Simulation summary

1. TaWGe₂Si₂, (100)-oriented film, slab thickness of about 8 Å, indexed in the ordered cell, Ge atoms nearest the surface replaced with C: PW91 work function 4.55 eV
2. CrGeTe2 (space group Pnnm), (001) surface, 4.0 Å film: DFT (LDA) work function 4.42 eV
3. TiMoTe4 (space group Pmn21), sheet, 2 layers: rev-vdW-DF2 (remark: doubtful) work function 5.14 eV
4. rock-salt lanthanum monosulphide (001) surface, 14.5 Å thick film: DFT (PBEsol) work function 2.32 eV [experiment: LaS (phase not stated): work function 3.73 eV (1500 K, thermionic emission)]
5. 1T-VTe2 (space group P-3m1), sheet, 2 layers: DFT (LDA) (remark: doubtful) work function 4.91 eV [experiment: VTe2 (P-3m1): work function 4.7 eV (film, 1 layer, (001) face, 300 K, synchrotron photoemission)]
6. alpha-titanium (0001) surface, 11.6 Å thick film: DFT (PBE) work function 4.47 eV [experiment: work function 4.45 eV (hcp, (0001) face)]
7. rhombohedral Bi (space group R-3m), (11-20) surface, 4.5 Å film: DFT (PBEsol) work function 4.01 eV [experiment: Bi (R-3m): work function 4.17 eV (contact potential)]
8. TiTa intermetallic (space group Cmmm), (100) face, 6.5 Å thick film: DFT (PBEsol) work function 3.59 eV
9. Nb₅Se₂S₂ (001) surface (space group C2/m), 20.8 Å thick film: WC work function 3.41 eV
10. In₂Bi intermetallic (space group P6₃/mmc), (112̄0) face, 10.8 Å thick film: DFT (PBEsol) work function 4.06 eV
11. rhombohedral graphite (carbon) (space group R3̄m), isolated sheet, 2-layer-thick film: rev-vdW-DF2 (remark: doubtful) work function 4.45 eV [experiment: C (graphene, P63/mmc): work function 4.6 eV (monolayer)]
12. CsCl-type LiHg (110) surface (space group Pm3̄m), 11.5 Å thick film: DFT (LDA) work function 3.97 eV
13. bcc elemental iron (001) surface (space group Im3̄m), 5.7 Å thick film: DFT (PBE) work function 3.94 eV [experiment: work function 4.68 eV (bcc, single crystal, (001) face)]
14. tetra-auricupride (AuCu), (110) face, 16.0 Å thick film: DFT (PBE) work function 4.99 eV
15. ZrTa2Si6 (space group C222), (001) surface, 20.1 Å film: DFT (PBE) work function 4.12 eV
16. MnFeTe2 (space group P-3m1), (11-20) surface, 6.1 Å film: DFT (PBEsol) work function 4.43 eV